First-principles data

Task: estimate the PBE result for rock-salt LuTe (Fm-3m).
Answer: formation energy -1.08 eV per atom

Q: What does PBE+D3 give for tetragonal Zn2SSe (P-4m2)?
A: The formation energy is -0.78 eV per atom.

Q: What does PBE give for rhombohedral RuIr3O8 (R-3)?
A: The formation energy is -0.78 eV per atom.

Q: What does LAK give for tetragonal CoPtCu (I4mm) (remark: doubtful: it includes the strain energy of another functional's geometry)?
A: The formation energy is -0.08 eV per atom.

Task: estimate the PBE+U result for orthorhombic Gd3MoC7 (Cmcm).
Answer: formation energy 0.34 eV per atom

Task: estimate the PBEsol+D3 result for trigonal Al3PAsSb (P3m1).
Answer: formation energy -0.32 eV per atom

Task: estimate the PET-OMat-S (machine-learned potential) result for hexagonal TaMoS4 (P-6m2) (remark: doubtful: it includes the strain energy of another functional's geometry).
Answer: formation energy -0.94 eV per atom

Q: What does MACE-MPA-0 (machine-learned potential) give for cubic CoGe?
A: The formation energy is -0.21 eV per atom.

Task: estimate the vdW-DF2 result for tetragonal Pb2TiMoO6 (I4/m).
Answer: formation energy -2.24 eV per atom

Q: What does PBE+U give for Ag4Fe2O5 (Fddd)?
A: The formation energy is -0.81 eV per atom.

Task: estimate the revTPSS result for hexagonal Zn4Ga2O7 (P63/mmc) (remark: doubtful: it includes the strain energy of another functional's geometry).
Answer: formation energy -1.54 eV per atom

Q: What does rev-vdW-DF2 give for orthorhombic GaAlPSb (Pmm2)?
A: The formation energy is -0.27 eV per atom.

Q: What does PBEsol give for hexagonal TaPbS2 (P63/mmc)?
A: The formation energy is -0.94 eV per atom.

Q: What does PBEsol give for ZrW2MoN4 (P2/m)?
A: The formation energy is -0.76 eV per atom.

Q: What does r²SCAN give for monoclinic SbTaF8 (P2/m) (remark: doubtful: it includes the strain energy of another functional's geometry)?
A: The formation energy is -2.89 eV per atom.

Task: estimate the LDA result for trigonal HfW2CN2 (P3m1) (remark: doubtful: it includes the strain energy of another functional's geometry).
Answer: formation energy -0.65 eV per atom

Q: What does r²SCAN give for trigonal Hg2Cd2S3Se (P3m1) (remark: doubtful: it includes the strain energy of another functional's geometry)?
A: The formation energy is -0.49 eV per atom.

Q: What does PET-OMat-S (machine-learned potential) give for trigonal TaSi2C3 (P3m1)?
A: The formation energy is -0.08 eV per atom.

Q: What does SevenNet-l3i5+D3(BJ) (machine-learned potential) give for monoclinic HfZrO4 (P21/c)?
A: The formation energy is -3.46 eV per atom.

Q: What does LDA give for rhombohedral Bi2RuFeO6 (R3) (remark: not the ground state; doubtful: it includes the strain energy of another functional's geometry)?
A: The formation energy is -1.46 eV per atom.

Q: What does r²SCAN give for tetragonal NbZrCrN3 (I4mm) (remark: doubtful: it includes the strain energy of another functional's geometry)?
A: The formation energy is -1.24 eV per atom.

Q: What does r²SCAN give for Ge2Sb2Se5 (Cm)?
A: The formation energy is -0.19 eV per atom.

Task: estimate the PBE result for orthorhombic In2Al3P5 (Imm2) (remark: doubtful: it includes the strain energy of another functional's geometry).
Answer: formation energy -0.47 eV per atom

Task: estimate the r²SCAN result for tetragonal NiRh4Al5 (P4/m) (remark: doubtful: it includes the strain energy of another functional's geometry).
Answer: formation energy -1.06 eV per atom

Task: estimate the SevenNet-0 (machine-learned potential) result for tetragonal PdCd2 (I4/mcm).
Answer: formation energy -0.32 eV per atom

Q: What does LDA give for orthorhombic TiIrO4 (Pmmm) (remark: doubtful: it includes the strain energy of another functional's geometry)?
A: The formation energy is -2.24 eV per atom.

Q: What does PBE give for SrCa2MgSn2 (Pmn21)?
A: The formation energy is -0.50 eV per atom.

Q: What does MACE-MPA-0 (machine-learned potential) give for NaTl-type LiCd (Fd-3m)?
A: The formation energy is -0.26 eV per atom.

Q: What does PET-OMat-S (machine-learned potential) give for orthorhombic TiNbSi2 (Immm)?
A: The formation energy is -0.45 eV per atom.

Task: estimate the PBEsol result for cubic KGeI3 (Pm-3m).
Answer: formation energy -0.93 eV per atom

Q: What does LDA give for HfO2 (Pca21) (remark: doubtful: it includes the strain energy of another functional's geometry)?
A: The formation energy is -4.04 eV per atom.
Experiment gives HfO2 (P21/c) a formation enthalpy of -1145 kJ/mol (298 K, Barin thermochemical tables).

Task: estimate the PBEsol result for rhombohedral In5P3As2 (R3m) (remark: doubtful: it includes the strain energy of another functional's geometry).
Answer: formation energy -0.19 eV per atom